Computed values

LaAlSeS (Pm)
functional: hybrid DFT (HSE06)
calculated band gap: 1.2 eV

NiWF6 (R-3)
functional: DFT (r2SCAN)
calculated band gap: 0.6 eV

PtPd₂ (P3̄m1), biaxially strained by +1% in the (0001) plane
functional: DFT (r2SCAN)
calculated band gap: 0.0 eV

ordered Zn₀.₇₅Cd₀.₂₅O (Pmmm)
functional: LDA (VWN)
calculated band gap: 0.0 eV
expt.: Zn0.75Cd0.25O (alloy, P63mc): band gap = 2.46 eV (film, near-band-edge luminescence)

ordered Cs₁.₅Rb₀.₅LiP (Pm), uniaxial strain ∥ [100]: +3%, transverse dimensions constant
functional: r2SCAN+D3(BJ)-ATM
calculated band gap: 1.3 eV

ordered Ge₀.₂₅Si₀.₇₅ (P4̄m2), uniaxial [100] strain of +2.4%
functional: r2SCAN-L
calculated band gap: 0.5 eV

SrAl₂O₄ (Pnma), P = 5 GPa
functional: optB88-vdW
calculated band gap: 4.5 eV
expt.: SrAl2O4 (P21) at ambient pressure: band gap = 6.5 eV

Mg₅Pt₃ (Cmmm)
functional: DFT (LDA)
calculated band gap: 0.0 eV

ScNaSe₂ (R3m)
functional: hybrid DFT (HSE06)
calculated band gap: 2.4 eV

NaLi₂YAs₂ (P3̄m1)
functional: hybrid DFT (HSE06)
calculated band gap: 0.9 eV

Rb2LiBi (Cmcm), +2% biaxial strain in the (001) plane
functional: DFT (LDA)
remark: doubtful: the k-points may have missed a band edge, or a crossing of bands
calculated band gap: 0.4 eV

In3AlP4 (I-42m), -2.4% biaxial strain in the (100) plane, other dimensions held
functional: HISS+SOC
calculated band gap: 2.5 eV
expt.: In3AlP4 (alloy, P63mc): band gap = 2.05 eV (nanostructure, 300 K, cathodoluminescence)

AgZn2AlSe4 (I-42m)
functional: hybrid DFT (HSE06)
calculated band gap: 2.2 eV

ScZrZn (P4/nmm), on the lattice of ScZrAl
functional: HISS
calculated band gap: 0.0 eV

Nb5Pb (Cmmm)
functional: DFT (LDA)
calculated band gap: 0.0 eV

LaTiPt₂Zn (I4̄m2), biaxially strained by +2.25% in the (100) plane, cell otherwise fixed
functional: DFT-PBEsol
calculated band gap: 0.0 eV